We ran r²SCAN on PbNi2F6 (R32) and found that its density ρ is 5.99 g/cm^3, its energy relative to the most stable decomposition products is 50 meV per atom and its cohesive energy of the solid is 4.25 eV atom⁻¹.
We ran HSE on Rh2S3 (Pbcn) and found that its calculated minimum direct band gap is 1.15 eV. Experimentally, Rh2S3 (Pbcn) has a band gap of 0.8 eV (300 K, thermal activation).
We ran GGA-PBE on InTaF6 (P-31c) and found that its total magnetic moment per atom is 0.0 Bohr magnetons per atom.
We ran r²SCAN on MgAuGa2 (P63mc) and found that its total magnetic moment per atom is 0.0 Bohr magnetons per atom.
When PH3 (R3m) is calculated with r2SCAN+D4, the ΔH_f is 0.0 eV atom⁻¹.
We ran GGA-PBE on La2MoO5 (I4/m) and found that its total magnetic moment per atom is 0.0 Bohr magnetons per atom.
When YbNiSb (F-43m) is calculated with r2SCAN+U, the ΔE(2+ → 3+) is -0.51 eV per ion and the divalent-to-trivalent volume collapse is 6.1 %.
When KZnAs (P-6m2) is calculated with r2SCAN+rVV10, the density ρ is 3.84 g/cm^3, the energy relative to the most stable decomposition products is 10 meV per atom and the cohesive energy of the solid is 2.47 eV atom⁻¹.